{"compound": "hafnium titanium vanadium oxide (Hf2TiVO8)", "space_group": "Pm, #6", "system": "(010) in-plane biaxial strain of +2.25%", "method": "PBEsol", "largest spin moment on one atom [μB]": 0.927, "mean in-plane stress, positive in tension [GPa]": 4.742}
{"compound": "Si3GeSn2", "space_group": "Imm2, #44", "method": "PBE", "remark": "doubtful", "density of states within about 0.2 eV of the Fermi level [states/eV per atom]": 0.091}
{"compound": "YScGaN3", "space_group": "P3m1", "method": "PBE", "shear modulus (Hill average) [GPa]": 63.76, "Young's modulus (Hill average) [GPa]": 170.9, "elastic constant C11 [GPa]": 321.2, "elastic constant C12 [GPa]": 130.1, "elastic constant C13 [GPa]": 86.81}
{"compound": "manganese platinum nitride (Mn3PtN)", "space_group": "R-3m, #166", "system": "(10-10) in-plane biaxial strain of +3%", "method": "PBEsol", "lattice constant a [Å]": 5.290, "lattice constant c [Å]": 6.751, "density [g/cm³]": 11.03, "mean distance to the nearest neighbour [Å]": 2.053, "shortest distance from Pt to its first shell of neighbours [Å]": 2.645, "longest distance from Pt to its first shell of neighbours [Å]": 2.777}
{"compound": "ReFePtNi", "space_group": "Pmmm", "system": "on the lattice of MnFePtNi", "method": "LDA (VWN)", "net magnetic moment [μB/atom]": 0.46}
{"compound": "Sc2In3AlN6", "space_group": "Cm", "system": "-2.4% biaxial strain in the (001) plane", "method": "PBE", "volume [Å³/atom]": 11.5}
{"compound": "TiHf2CN2", "space_group": "P-3m1, #164", "method": "PET-OMat-S (machine-learned potential)", "bulk modulus [GPa]": 245}
{"compound": "barium manganese iron oxide (BaMn3Fe4O12)", "space_group": "C2/m, #12", "method": "r2SCAN", "largest spin moment on one atom [μB]": 3.980}
{"compound": "Pt3IrGe2Si2", "space_group": "Pm, #6", "system": "(010) in-plane biaxial strain of +3%", "method": "PET-MAD-S 1.6 (machine-learned potential)", "volume [Å³/atom]": 15.9}
{"compound": "hafnium germanate", "space_group": "P21212, #18", "method": "PBE", "mean electron effective mass [m_e]": 0.45}
{"compound": "lanthanum vanadium oxide (La2VO5)", "space_group": "I4/m, #87", "method": "PBE+U", "volume [Å³/atom]": 15.0}
{"compound": "CeAg2Ga2 intermetallic", "space_group": "I4/mmm, #139", "method": "LDA", "remark": "doubtful: it includes the strain energy of another functional's geometry", "formation energy [eV/atom]": -0.34}
{"compound": "zinc-blende gallium antimonide", "space_group": "F-43m, #216", "method": "PBE", "remark": "without LO-TO splitting", "highest zone-center phonon frequency [cm-1]": 209, "experiment": "highest zone-centre phonon = 226 cm⁻¹ (by Raman scattering, on a bulk sample)"}
{"compound": "TiRuV4W2O20", "space_group": "Pm", "system": "+1.2% uniaxial strain along [001]", "method": "PBE", "lattice constant a [Å]": 6.843, "lattice constant b [Å]": 5.477, "lattice constant c [Å]": 11.97, "density [g/cm³]": 3.855, "mean distance to the nearest neighbour [Å]": 1.754, "shortest distance from O to its first shell of neighbours [Å]": 1.678}
{"compound": "SnGe2Si3N8", "space_group": "Pm, #6", "method": "MACE-MPA-0 (machine-learned potential)", "lowest optical phonon at the zone centre (negative if imaginary) [cm⁻¹]": 88.52}
{"compound": "ZnSiO3", "space_group": "Ibam", "system": "started as C2/c", "method": "PBE", "formation energy [eV/atom]": -2.22, "experiment": "ZnSiO3 (phase not stated): formation enthalpy = -306.95 kcal/mol (298 K)"}
{"compound": "Cd4PTe2Br", "space_group": "Pmm2, #25", "system": "uniaxial [100] strain of +0.8%", "method": "GLLB-SC", "hole mass (harmonic mean over directions) [m_e]": 0.368}
{"compound": "mercury tin sulfide (HgSnS3)", "space_group": "R-3, #148", "method": "PBE+D3", "computed band gap [eV]": 0.52}
{"compound": "TiAlCo4 intermetallic", "space_group": "F-43m, #216", "method": "MACE-MPA-0 (machine-learned potential)", "shear modulus (Hill average) [GPa]": 71.97, "Young's modulus (Hill average) [GPa]": 192.1, "elastic constant C11 [GPa]": 268.8, "elastic constant C12 [GPa]": 155.6, "elastic constant C44 [GPa]": 84.51}
{"compound": "ordered Ga1.5Al0.5O3", "space_group": "R3, #146", "system": "(0001) in-plane biaxial strain of +1.5%", "method": "PET-OMat-S (machine-learned potential)", "volume [Å³/atom]": 9.9}
{"compound": "ordered Mg0.5Cd0.5S", "space_group": "R3m, #160", "method": "PET-OMat-S (machine-learned potential)", "remark": "without LO-TO splitting", "highest zone-center phonon frequency [cm-1]": 322}
{"compound": "Ru2Mo intermetallic", "space_group": "P-3m1, #164", "method": "PBEsol", "density of states within about 0.2 eV of the Fermi level [states/eV per atom]": 0.980, "mean Fermi velocity [10⁵ m/s]": 3.901}
{"compound": "CsMn2Bi2", "space_group": "I4/mmm", "method": "PBE", "remark": "not the ground state", "density [g/cm³]": 6.520, "mean distance to the nearest neighbour [Å]": 3.065, "lattice constant a [Å]": 4.659, "lattice constant c [Å]": 15.51, "mean distance from the Bi site to its 4 nearest neighbours [Å]": 2.832}
{"compound": "KH2PO3S", "space_group": "Cm, #8", "system": "(010) in-plane biaxial strain of +0.5%", "method": "LDA", "mean electron effective mass [m_e]": 0.44}
{"compound": "Na6GeS", "space_group": "P-6m2, #187", "method": "r2SCAN", "density of states within about 0.2 eV of the Fermi level [states/eV per atom]": 0.229}
{"compound": "scandium indium aluminum oxide (Sc2InAlO6)", "space_group": "R3, #146", "system": "(0001) in-plane biaxial strain of -2%", "method": "PBE", "computed smallest direct gap [eV]": 3.671}
{"compound": "CsRbSiBrI5", "space_group": "Imm2, #44", "system": "(001) in-plane biaxial strain of +2.4%", "method": "PBEsol", "remark": "doubtful: the gap is so narrow that the bands may be inverted", "hole mass (harmonic mean over directions) [m_e]": 0.732}
{"compound": "MgSn intermetallic", "space_group": "R-3m, #166", "method": "r²SCAN+SOC", "density of states within about 0.2 eV of the Fermi level [states/eV per atom]": 0.274, "mean Fermi velocity [10⁵ m/s]": 13.53}
{"compound": "beta-GaAlO3", "system": "(010) in-plane biaxial strain of +3.6%", "method": "r²SCAN+D3(BJ)-ATM", "lowest optical phonon at the zone centre (negative if imaginary) [cm⁻¹]": 124.3}
{"compound": "tantalum chromium nitride (TaCrN2)", "space_group": "Pmm2, #25", "method": "r2SCAN", "net magnetic moment [μB/atom]": 0.25}
{"compound": "Sn4Ge4Te9S3", "space_group": "P1, #1", "method": "rVV10", "lattice constant a [Å]": 7.771, "lattice constant b [Å]": 8.032, "lattice constant c [Å]": 10.69, "density [g/cm³]": 5.151, "mean distance to the nearest neighbour [Å]": 2.576, "shortest distance from S to its first shell of neighbours [Å]": 2.283}
{"compound": "lead tin oxide (PbSn3O4)", "space_group": "Cm, #8", "method": "PBE0@PBE", "computed band gap [eV]": 2.79}